Simulation summary

| Crystal | Symmetry | Method | Remark | Debye characteristic temperature [K] | observed |
|---|---|---|---|---|---|
| Al$_{20}$LaTi$_{2}$ | Fd$\bar{3}$m | HSE06+D3 | - | 627 | - |
| NaAlGe | P4/nmm | HSE06+D3 | - | 356 | - |
| rock-salt ClRb | - | HSE06 | - | 171 | Debye temperature 157 K (NaCl type, diffraction, from X-ray Debye-Waller factors) |
| Rh | - | PBE0 | - | 524 | Debye temperature 512 K (compiled low-temperature limit) |
| cubic F$_{2}$Sr | - | B3LYP | - | 369 | Debye temperature 380 K (from elastic constants, ultrasonic elastic constants at low temperature) |
| ζ-Fe2N-type CV$_{2}$ | - | r2SCAN0 | - | 771 | VC0.5 (alloy, orthorhombic, Pbcn): Debye temperature 490 K (calorimetric) |
| FK | Fm$\bar{3}$m | r2SCAN0 | - | 337 | Debye temperature 335 K |
| orthorhombic SbZn | Pbca | r2SCANh | - | 274 | Debye temperature 225 K (orthorhombic, 80 K) |
| La3Te4 | I-43d | HSEsol | - | 205 | Debye temperature 205 K (calorimetric, low-temperature heat capacity) |
| zinc-blende BP | - | HSE06+D3 | - | 1118 | Debye temperature 985 K |
| chalcopyrite CuGaSe2 | I-42d | HSEsol | - | 289 | Debye temperature 275 K (chalcopyrite) |
| LiCa3OsO6 | R-3c | HSE06 | - | 494 | - |
| CHf$_{2}$In MAX phase | - | B3LYP | - | 368 | Debye temperature 330 K (211 MAX phase, calorimetric) |
| C$_{2}$LaNi | Amm2 | r2SCAN0 | - | 506 | Debye temperature 445 K (orthorhombic Amm2, calorimetric, low-temperature specific heat) |
| Al$_{5}$Er$_{3}$O$_{12}$ garnet | - | HSE06 | - | 637 | Debye temperature 630 K |
| Nd2Zr2O7 | Fd-3m | HSEsol | - | 545 | Debye temperature 514 K (pyrochlore, powder, calorimetric, heat capacity) |
| La$_{2}$O$_{6}$S | C2/c | HSEsol | - | 395 | Debye temperature 360 K (powder, calorimetric, common value for Y, La, Eu compounds, ±50 K) |
| filled skutterudite EuOs$_{4}$Sb$_{12}$ | - | r2SCANh | - | 297 | Debye temperature 304 K (filled skutterudite, single crystal, calorimetric, fitted together with an Einstein mode) |
| B2 GdRh | - | HSE06 | - | 230 | Debye temperature 198 K (CsCl type, polycrystal, calorimetric, heat pulse calorimetry) |
| NaCl-type SY | - | PBE0 | - | 357 | Debye temperature 387 K (NaCl structure, from elastic constants) |
| RbC8 | Fddd | PBE0 | - | 763 | Debye temperature 361.9 K (calorimetric, low-temperature calorimetry) |
| MnGa4 | Im-3m | HSE06+D3 | - | 410 | Debye temperature 389 K (cubic PtHg4 type, calorimetric, relaxation calorimetry) |
| AuGeY | P6$_{3}$mc | HSE06+D3 | - | 315 | Debye temperature 289 K (calorimetric, T^3 term of the low-temperature specific heat) |
| As$_{2}$EuIn$_{2}$ | P6$_{3}$/mmc | PBE0 | - | 251 | - |
| rock-salt TiN | Fm-3m | HSEsol | - | 988 | Debye temperature 636 K (B1, calorimetric, computed per mole of metal atoms only, low-temperature specific heat) |
| InN | - | B3LYP | - | 403 | Debye temperature 674 K (300 K) |
| HLi | Fm$\bar{3}$m | B3LYP | - | 1158 | Debye temperature 1190 K (calorimetric, 7LiH, low-temperature value) |
| Nb2AlC MAX phase | P63/mmc | HSE06+D3 | - | 612 | Debye temperature 577 K (211 MAX phase, from elastic constants) |
| BrFeO$_{5}$Te$_{2}$ | P2$_{1}$/c | r2SCAN0 | - | 250 | - |
| cubic O$_{3}$Y$_{2}$ | - | B3LYP | - | 496 | Debye temperature 451 K |
| AlB2-type B$_{2}$Mn | P6/mmm | B3LYP | - | 855 | Debye temperature 630 K (calorimetric, low temperature, acoustic modes only convention, low-temperature heat capacity) |
| Ba6Ge25 | P4132 | r2SCANh | perhaps far from converged in the k-mesh | 244 | Debye temperature 240 K (type-IX clathrate, heat capacity) |